- 3R-molybdenum diselenide: rVV10 mean electron mass 0.55 electron masses [measured: MoSe2 (1H monolayer, P63/mmc): electron mass 0.8 m_e (monolayer, temperature dependence of Shubnikov-de Haas oscillation amplitude)]